Task: estimate the PET-MAD-S 1.6 (machine-learned potential) result for Nb3Ru in Immm.
Answer: volume 16.9 Å³/atom

Q: What does PET-MAD-S 1.6 (machine-learned potential) give for akimotoite (MgSiO3) in R-3 (-0.75% uniaxial strain along [1-100])?
A: The volume is 8.7 Å³/atom.
Measurements on unstrained MgSiO3 (R-3) find a volume of 8.75 Å³/atom (diffraction).

Task: estimate the r2SCAN result for La4PSbBi2 in P2/m.
Answer: volume 34.2 Å³/atom

Q: What does MS1 give for SrZn2O3 in Immm ((001) biaxial strain, ε = -4.5%)?
A: The volume is 12.0 Å³/atom.